Simulation summary

orthorhombic gallium antimonide (GaSb) (Pbam) by HSE06 -> computed E_g (direct) 0.86 eV [experiment: GaSb (ZnS type, F-43m): band gap 0.7 eV (298 K)]
Ca4SnTe5 (R-3m), (0001) surface by r2SCAN+rVV10 (remark: may be polar) -> surface formation energy 1.4 J m⁻²
cubic tin(II) sulfide (SnS) (P213) by r2SCAN+rVV10 -> cell volume per atom 27 A^3/atom [experiment: SnS (Pnma): volume 24.54 Å³/atom (diffraction)]
tetragonal CsCoO2 (I-42d) by r2SCAN+U -> modulus of rigidity 22 GPa, Young's modulus E 60 GPa
tetragonal AgInSnSe4 (I-4), (110) face by r2SCAN+rVV10 -> surface formation energy 0.6 J m⁻²
orthorhombic Ru5Si3 (Pbam), (110) face by r²SCAN -> surface formation energy 2.3 J m⁻²
vanadium aluminum carbide MAX phase, (10-11) face by r²SCAN -> surface formation energy 2.5 J m⁻²
orthorhombic Ge2B2As4O13 (Pba2), (100) face by r²SCAN -> surface formation energy 0.1 J m⁻²
tetragonal BaLaAg2O4 (P4/mmm), (101) face by r²SCAN -> surface formation energy 0.7 J m⁻²
α-stannous oxide (P4/nmm), (001) face by GGA-PBEsol -> surface formation energy 0.2 J m⁻²
AuAlSnTe4 (I-4), temperature: 300 by r2SCAN+rVV10 -> lattice thermal conductivity κ_L in the c direction at 300 K from the phonon BTE with the r2SCAN functional 0.76 W/m-K
monoclinic Ag3AuSb4Te4 (Pc) by HSE06 -> computed VBM–CBM gap 0.5 eV
orthorhombic CsB3Se5 (P212121) by r2SCAN+rVV10 -> computed Kane energy at the minimum direct band gap 0.00 eV
Al9PbBi2Sb7Te (R3m) by r²SCAN -> net spin moment 0.0 μB per atom
monoclinic CaLa2ZnTi2O9 (P21/c) by HSE06 -> static dielectric constant ε_0 48
tetragonal Cu11CoIn4S16 (P-4m2) by r2SCAN+rVV10, for the best-conducting or the mean polarisation (remark: above a zero of ε1 at 1.67 eV that is too damped to count) -> lowest plasmon energy (best-conducting or mean polarization) 17.92 eV
rhombohedral MgBiSb2 (R-3m) by r2SCAN+rVV10 -> cell volume per atom 29 A^3/atom
monoclinic Sc2TiN3 (C2/m), double counting: following, bands: r2scan, kelvin: 600, wavelength: 633 by r2SCAN+DMFT at 600 K with no U on the anions, paramagnetic, from the conductivity under 0.5 eV -> plasma energy from the DMFT conductivity integrated up to 0.5 eV 4.94 eV
Ag2CdSiTe4 (I-4) by HSE06+D3 -> net spin moment 0.0 μB per atom
monoclinic Pb4Bi3Fe2Cr3O16 (Cm) by r2SCAN+U -> mass per unit volume 7.91 g/cm3, energy above the convex hull of competing phases 91 meV per atom
triclinic ordered Mg0.375Cd0.625Se2 (P1), temperature: 300 by Boltzmann equation in PET-MAD, on a structure that the potential relaxed and DFT didn't -> off-diagonal fraction κ_OD/κ_L at 300 K (phonon Boltzmann transport, MLFF) 18.34 %, four-phonon scattering rate normalized to the total rate for heat-carrying phonons at 300 K (BTE with MLP force constants) 5.6 %, phonon mean-free-path at a normalised accumulated thermal conductivity of 0.5 at 300 K (Peierls–Boltzmann equation, ML interatomic potential) 34.2 nm, phonon thermal conductivity along a at 300 K from the BTE with MLIP force constants 1.27 W/m-K, MLIP-based phonon thermal conductivity in the b direction at 300 K from Boltzmann transport theory 1.36 W/m-K, lattice thermal conductivity along [001] at 300 K obtained by solving the BTE with MLIP force constants 1.28 W/m-K
orthorhombic Cd3Ga2As2Se2S (Imm2), bands: hse06, direction: fastest, kelvin: 300, field: 100, length: 50 by ensemble Monte Carlo (on r2SCAN's valleys corrected by HSE06) -> peak electron drift velocity 2.25 10⁷ cm/s, electric field to reach 90% of the maximum electron drift velocity 10 kV/cm, field strength at which the electron drift velocity v_d peaks 14 kV/cm, drop in electron drift velocity from its peak to its value at twice the peak field 33 %, average electron velocity over the first 50 nm at 100 kV/cm 4.90 10⁷ cm/s, electron drift mobility in the field direction from Monte Carlo simulation 2500 cm2/V·s
KBaBiUO7 (Ama2) by HSE06 -> formation enthalpy -2.3 eV per atom
rhombohedral Sr3LaP3 (R3c) by DD-RSH-CAM with spin-orbit coupling -> computed DD-RSH-CAM E_g(min. direct) − E_g(fundamental) 0.31 eV